Ga$_3$Se$_2$S, 2D sheet, biaxial in-plane strain ε = +1.5% by HSE06@PBE → calculated band gap E$_g$ 2.41 eV
YScAlN$_3$ in I4mm by GGA-PBE → minimum optical phonon frequency ω$_{min}$ at the Γ point (imaginary modes negative) -222.5 cm-1
L12 Pt$_3$Ga in Pm$\bar{3}$m by LDA (remark: doubtful) → density of states N(E) averaged over approximately E$_F$ ± 0.2 eV 0.604 states/eV per atom
ScYO$_3$ in P3m1 by GGA-PBE → mean atomic volume 12.6 Å³/atom
Mo$_4$SSe$_7$ in Pm, -1.5% (001) biaxial strain by rev-vdW-DF2 → maximum first-shell bond length around selenium 2.537 Å, ε$_⊥$ (normal to the (001) plane) 0.700 %
TaTi$_3$Si$_4$ in Pmmm, uniaxial strain ε = +1% along [001] by PET-OMat-S (machine-learned potential) → E(ε) − E(0) 0.826 meV per atom, σ$_{uniaxial}$ (tensile > 0) 1.713 GPa
NaSnSb in P4/nmm by PET-OMat-S (machine-learned potential) (remark: without LO-TO splitting) → highest optical phonon frequency at Γ 162 cm-1
ZrWO$_5$ in Pm, -1% (001) biaxial strain by GGA-PBEsol → electron effective mass m* 0.70 m_0
tungsten trisulfide in P6/mmm, 8 GPa by PET-OMAD-S (machine-learned potential) → mean atomic volume 24.6 Å³/atom
CdI2-type iron(II) bromide in P$\bar{3}$m1, +1% strain along the [11$\bar{2}$0] axis, no transverse cell relaxation by rev-vdW-DF2 → net magnetization 1.33 Bohr magnetons per atom; vs experiment: unstrained FeBr2 (P-3m1): saturation moment per atom 1.416 μB (in a saturating field, 4.2 K, magnetization above the metamagnetic transition at 3.15 T)
hexagonal close-packed zinc by GGA-PBEsol (remark: doubtful) → c-axis lattice parameter 4.854 Å; vs experiment: a = 2.66, c = 4.94 Å (hcp, 298 K)
Ni2B in I4/mcm, +2% biaxial strain in the (110) plane by PET-OMat-S (machine-learned potential) → E(ε) − E(0) 8.876 meV per atom, mean in-plane stress σ$_∥$ (positive = tensile) 7.879 GPa
Ti$_2$TaNbRu$_4$ in P4/mmm, +1.6% (001) biaxial strain by PET-MAD-S 1.6 (machine-learned potential) → mean atomic volume 15.6 Å³/atom
Li$_3$La in P4/mmm by GGA-PBEsol → minimum optical phonon frequency ω$_{min}$ at the Γ point (imaginary modes negative) -125.2 cm-1
HfWV2O8 in Cmmm, spins alternating (010) planes by GGA-PBE → net magnetization 0.00 Bohr magnetons per atom
Al$_3$Zn in Pm$\bar{3}$m by AM05 → minimum optical phonon frequency ω$_{min}$ at the Γ point (imaginary modes negative) 154.9 cm-1
YScAl$_4$N$_6$ in Cm by r²SCAN → mean atomic volume 10.1 Å³/atom
antiperovskite Sr$_3$NBi by GGA-PBEsol → Poisson's ratio (Hill) 0.175, polycrystalline longitudinal sound velocity 4.172 km s⁻¹, polycrystalline transverse sound velocity 2.620 km s⁻¹, elastic-constant Debye temperature T$_D$ 283.5 K
TbNi4Si in Cmmm, #65 by GGA-PBE → net magnetization 1.02 Bohr magnetons per atom
beryllium in P6$_3$/mmc by PET-MAD-S 1.6 (machine-learned potential) (remark: without LO-TO splitting) → highest optical phonon frequency at Γ 659 cm-1
LuNbO4 in Cmmm by GGA-PBE → mean atomic volume 13.1 Å³/atom
NbWSe$_2$Te$_2$ in P3m1 by r2SCAN+rVV10 → density of states N(E) averaged over approximately E$_F$ ± 0.2 eV 0.522 states/eV per atom
CuFeP in P-62m by LDA → net magnetization 0.61 Bohr magnetons per atom
Ga$_2$AlPAs$_2$ in I$\bar{4}$m2, +3% biaxial strain parallel to (001), zero out-of-plane strain by PET-MAD-S 1.6 (machine-learned potential) → E(ε) − E(0) 18.53 meV per atom, mean in-plane stress σ$_∥$ (positive = tensile) 4.271 GPa
Pt$_3$Li in Pm$\bar{3}$m by PET-OMAD-S (machine-learned potential) → polycrystalline longitudinal sound velocity 4.413 km s⁻¹, polycrystalline transverse sound velocity 2.404 km s⁻¹, elastic-constant Debye temperature T$_D$ 331.4 K
AgInSeTe in I2$_1$2$_1$2$_1$ by GGA-PBE → mean atomic volume 31.9 Å³/atom
SiGe in Pmma by PBEsol0 → calculated direct gap E$_g$,dir 1.751 eV
Hf$_7$ZrN$_8$ in P$\bar{6}$m2, -2% (10$\bar{1}$0) biaxial strain by GGA-PBEsol → mean atomic volume 11.1 Å³/atom
LiPbH$_3$ in Pm$\bar{3}$m, in the unit cell of LiBaH$_3$ by GGA-PBEsol → bulk elastic modulus 26 GPa
alpha-germanium nitride, -2% (0001) biaxial strain by r²SCAN → electron effective mass m* 0.27 m_0
TaCrMoC$_3$ in P3m1, +2% biaxial strain parallel to (0001), zero out-of-plane strain by r²SCAN → density of states N(E) averaged over approximately E$_F$ ± 0.2 eV 0.464 states/eV per atom, spin polarisation in the vicinity of the Fermi level 17.61 %, largest on-site spin moment 2.138 μB
In$_2$CdO$_4$ in I4/mmm, 4 GPa by PET-MAD-S 1.6 (machine-learned potential) → mean atomic volume 12.5 Å³/atom; vs experiment: In2CdO4 (Fd-3m) at ambient pressure: volume 13.75 Å³/atom (diffraction)